First-principles data

ScGaTeO6 [P42nm]
functional: HSE06
computed lowest direct bandgap: 3.82 eV
computed Eg (with SOC): 3.82 eV

Ca2IrNbO6 [P21/c]
functional: HSE06
computed lowest direct bandgap: 2.52 eV
computed Eg (with SOC): 2.37 eV

K10Cd4Si4O17 [R3c]
functional: HSE06
computed lowest direct bandgap: 4.10 eV

GeO2 [I41/amd]
functional: HSE06
computed lowest direct bandgap: 5.21 eV
computed Eg (with SOC): 4.56 eV
mass density: 5.62 g/cm^3
formation energy ΔEcp relative to the most competing phases: 67 meV atom⁻¹
observed: GeO2 (phase not stated): density 4.28 g/cm³; GeO2 (rutile, P42/mnm): band gap 4.68 eV

SiC [P63]
functional: HSE06
computed lowest direct bandgap: 3.93 eV
observed: SiC (cubic, F-43m): smallest direct gap 6.0 eV (300 K)

ZnTe
functional: r2SCAN+rVV10
computed lowest direct bandgap: 1.84 eV
observed: band gap 2.26 eV (298 K)

B3N2 [I-43d]
functional: HSE06
computed lowest direct bandgap: 2.75 eV
mass density: 2.31 g/cm^3
formation energy ΔEcp relative to the most competing phases: 600 meV atom⁻¹

Al2Sn3F12 [C2/m]
functional: r2SCAN
computed lowest direct bandgap: 4.45 eV

MgS2 [Pa-3]
functional: HSE06
computed lowest direct bandgap: 3.82 eV
mass density: 2.59 g/cm^3
formation energy ΔEcp relative to the most competing phases: 8 meV atom⁻¹

Ta2O5 [C2]
functional: r2SCANh
computed lowest direct bandgap: 4.23 eV
computed Eg (with SOC): 3.69 eV
mass density: 9.42 g/cm^3
formation energy ΔEcp relative to the most competing phases: 423 meV atom⁻¹
observed: Ta2O5 (Amm2): band gap 4.0 eV (powder, diffuse reflectance); Ta2O5 (orthorhombic): density 8 g/cm³; Ta2O5 (phase not stated): band gap 4.0 eV (approximate)

ZrSn2O6 [Cmmm]
functional: PBEsol
computed lowest direct bandgap: 1.76 eV
computed Eg (with SOC): 1.77 eV

HfP2O7 [P21/c]
functional: HSE06
computed lowest direct bandgap: 7.12 eV
computed Eg (with SOC): 7.07 eV

BaLaThCuAu2Bi4 [Cc]
functional: HSE06
computed lowest direct bandgap: 0.66 eV

BSe [P-3m1]
functional: HSE06+D3
computed lowest direct bandgap: 3.91 eV
computed Eg (with SOC): 2.47 eV
mass density: 4.78 g/cm^3
formation energy ΔEcp relative to the most competing phases: 15 meV atom⁻¹

cobaltite (CoAsS)
functional: HSE06
computed lowest direct bandgap: 2.10 eV
computed Eg (with SOC): 1.75 eV
observed: band gap 0.75 eV (cobaltite, 298 K)

ordered ZnSnAs1.5P0.5 [C2]
functional: HSE06
computed lowest direct bandgap: 0.97 eV